LaIrSn3 in I4mm, no. 107; HSE06; volume 25 Å³/atom
MnAgF6 in R-3; r2SCAN (remark: doubtful); volume 13 Å³/atom
ordered Hf1.5Zr0.5Sn in P-4m2, no. 115, (001) biaxial strain, ε = -0.5%; r2SCAN; volume 22 Å³/atom
Ba2HfTiRh2P4 in C222; r2SCAN; volume 21 Å³/atom
ordered Hf0.5Ti0.5Se2 in P2/m, no. 10, (100) biaxial strain, ε = -2%; HSE06+D3(BJ); volume 21 Å³/atom
wurtzite indium phosphide in P63mc, no. 186, +0.75% [1-100] uniaxial strain; PET-MAD-S 1.6 (machine-learned potential); volume 26 Å³/atom; vs expt.: unstrained InP (F-43m): volume = 25.41 Å³/atom (diffraction)
MgAl2HfN4 in P2/m, no. 10; MS0; volume 10 Å³/atom
TiGeO4 in P-421m; HISS; volume 10 Å³/atom